Calculated properties

Experimentally, SiS2 (Ibam) has a density of 2020 kg/m³ (298 K) and a cohesive energy of 4.21 eV per atom (heats of formation). Within r2SCAN+rVV10, tetragonal SiS2 (I-42d) is found to have a mass per unit volume of 2.35 g cm⁻³ and a cohesive energy of the solid of 4.40 eV per atom.

Within RPBE, MoNbSeS$_{2}$ (P2$_{1}$/m) (compare: mixture) is found to have a volume V from the Hammer–Hansen–Nørskov functional (RPBE) of 19.13 Å³/atom and a ΔE$_{f}$ (RPBE) of -0.762 eV per atom.

Within r2SCAN+D4, Li$_{5}$NCl$_{2}$ (I$\bar{4}$m2) is found to have a ΔH$_{f}$ of -1.28 eV per atom.

Within DFT (r2SCAN), NbRh$_{2}$NaO$_{6}$ (C2/m) is found to have a clamped-ion dielectric permittivity ε(∞) of 5.44, a frequency of the lowest-lying optic mode at the zone centre of -117 cm⁻¹, a max. Gamma-point phonon frequency (incl. LO/TO splitting) of 626 cm⁻¹, a largest principal component of the Born dynamical charge on niobium of 9.43 e and a largest principal refractive index of 2.64.

Within DFT (r2SCAN), Sn$_{2}$Ba$_{2}$TeS$_{3}$ (Pc) is found to have a cell volume per atom of 32.0 Å³/atom.

BiPoI (P-3m1) was studied in r2SCAN+rVV10, where its cell volume per atom equals 39.5 Å³/atom.

Within DFT (r2SCAN), PbAgBa (P$\bar{6}$m2) is found to have a ΔH$_{f}$ of -0.50 eV per atom.

BaMg3In2 (P6/mmm) was studied in DFT (PBEsol), where its mass per unit volume equals 4.37 g cm⁻³ and its density of states at the Fermi level equals 0.53 per eV per atom.

YLi$_{3}$N$_{2}$ (P$\bar{3}$m1) was studied in DFT (r2SCAN), where its ΔH$_{f}$ equals -0.90 eV per atom.

Li$_{2}$NaSb (Pmm2) was studied in DFT (r2SCAN), where its cell volume per atom equals 20.5 Å³/atom.

Within DFT (r2SCAN), Ni$_{2}$Ba$_{3}$As$_{2}$H$_{4}$ (I4/mmm) is found to have a mass per unit volume of 5.18 g cm⁻³, an E$_{compound}$ − E$_{competing}$ phases of 47 meV atom⁻¹, a cohesive energy of the solid of 3.44 eV per atom and a density of states at the Fermi level of 0.30 per eV per atom.

Experiment gives BiTeCl (P63mc) a formation enthalpy of -165 kJ/mol (give or take 0.023, at 298 K, from vapour pressures). Within r2SCAN+rVV10, BiTeCl (Pmmn) is found to have a ΔH$_{f}$ of -0.63 eV per atom.

Pt$_{3}$Zn$_{2}$O$_{8}$ (P$\bar{1}$) was studied in DFT (r2SCAN), where its net spin moment equals 0.00 μ_B/atom.

Within DFT (r2SCAN), Al$_{3}$Be$_{2}$PdTh$_{3}$ (P$\bar{6}$2m) is found to have a ΔH$_{f}$ of -0.42 eV per atom.

As measured, K2S3 (Cmc21) has a formation enthalpy of -467.3 kJ/mol (powder, 298.15 K, National Bureau of Standards selected value from evaluated thermochemical measurements). K$_{2}$S$_{3}$ (Cmc2$_{1}$) was studied in DFT (PBEsol), where its ΔH$_{f}$ equals -0.83 eV per atom.

MnBiTe$_{2}$I (R3m) was studied in r2SCAN+rVV10, where its largest local moment equals 4.52 Bohr magnetons, its saturation magnetization equals 0.00 T and its energy of the lowest non-ferromagnetic order relative to the ferromagnetic state equals -2 meV per magnetic atom.